crystal  symmetry  method  result  experiment
NiP2O7  R-3  r2SCAN+U  principal component of the electric field gradient at the nickel site -0.95 ×10²¹ V/m²; asymmetry parameter of the electric field gradient at Ni 0.00; magnitude of e²qQ/h at the Ni site 3.72 MHz; highest nuclear quadrupole resonance frequency of nickel 1.86 MHz; principal component of the electric field gradient at the phosphorus site 5.06 ×10²¹ V/m²; asymmetry parameter of the electric field gradient at P 0.00  -
LaPd3Ge  Cmcm  r²SCAN  width of the hyperbolic frequency range 0.00 eV; average interband contribution to Im(ε) in the 800–2500 nm range 30  -
Y5InSn2  I4/mcm  r²SCAN  elastic constant C11 117 GPa; elastic constant C12 16.3 GPa; elastic constant C13 43.5 GPa; elastic constant C33 77.0 GPa; elastic constant C44 48.8 GPa; elastic constant C66 36.3 GPa  -
Rb2YbNb2O7  I4/mmm  r²SCAN  optical absorption per unit volume of a small spherical particle in water between 400 and 700 nm 1.7 μm²/μm³; optical absorption per unit volume of a small spherical particle in water between 700 and 1350 nm 4.4 μm²/μm³  -
SrPdCr2O8  P-3  r²SCAN  elastic constant C11 37.9 GPa; elastic constant C12 -9.2 GPa; elastic constant C13 27.9 GPa; elastic constant C33 82.8 GPa; elastic constant C44 31.9 GPa; elastic constant C14 14.7 GPa  -
La2Pd4Al5  Fmmm  r²SCAN  ρλ along the worst axis 32.6 ×10⁻¹⁶ Ω m²  -
Ca5Pd6Ag  Immm  r²SCAN  cell volume per atom 20.2 Å3/atom  -
HfNb6Mo2  C2/m  r²SCAN  mean Bader basin volume V_Bader of Hf 15.7 Å³; mean Bader basin volume V_Bader of Nb 17.5 Å³; mean Bader basin volume V_Bader of Mo 19.9 Å³  -
Ca2Ni5C3  P4/mbm  r²SCAN  reflectivity at 450 nm 43 %; reflectivity at 550 nm 48 %; reflectivity at 633 nm 54 %; reflectivity at 650 nm 56 %  -
Co3PdSb8  P2/m  r²SCAN  cell volume per atom 21.0 Å3/atom  -
TaV2Pt8  C2/m  r²SCAN  cell volume per atom 15.1 Å3/atom  -
BaMg3Pt2  C2/m  r²SCAN  ρλ along the worst axis 33.3 ×10⁻¹⁶ Ω m²  -
GdO(IO3)  Pca21  r2SCAN+rVV10  electron effective mass along c 0.56 m_e; effective mass of electrons along the crystallographic a axis 0.80 m_e; me* along b 12 m_e  -
RhZr2Te4  C2/m  r2SCAN+rVV10  CIELAB lightness L* 70; redness (a*) 5; CIELAB b* (+ yellow, − blue) 5; C* (CIELAB color) 7  -
YIrZn2  Pnma  r²SCAN  average interband contribution to Im(ε) in the 800–2500 nm range 32  -
CuCr2O4  I41/amd  r2SCAN+U  ∂Eg/∂p 8.7 meV/GPa; calculated band gap volume deformation potential -1.59 eV; calculated volume deformation potential of the minimum direct band gap -1.91 eV; fractional change in magnetic moment per fractional change in volume 0.25; bulk modulus 182 GPa  bulk modulus 152 GPa (powder, 300 K, diamond-cell X-ray diffraction in helium)